Crystal & Space group & Case & observed & Theory & Result \\
\hline
15R-silicon carbide & R3m & under uniaxial strain of +0.8% in the [1-100] direction & - & MEAM (force field) & strain energy per atom 0.743 meV per atom; stress along the uniaxial loading direction (positive for tension) 2.871 GPa \\
Co3PtCu2 & Amm2 & - & - & PBEsol & net magnetization 0.93 μB per atom \\
dicobalt boride (Co2B) & I4/mcm & - & ordered moment = 0.8 μB (tetragonal CuAl2-type, for Co) & PBEsol & D(E) averaged from about 0.2 eV below to about 0.2 eV above E_F 1.064 states/eV per atom; DOS spin polarization near E_F -49.52 %; highest spin magnetic moment among all atomic sites 0.902 Bohr magnetons; E_MCA (positive: easy axis, negative: easy plane) 0.001 meV per atom; magnetocrystalline anisotropy energy density (positive for an easy axis) 0.017 MJ/m³; orbital moment m_orb of the most strongly magnetic element 0.033 Bohr magnetons \\
TaNbB4 & Pmmm & - & - & r²SCAN & atomic volume 9.2 Å³ per atom \\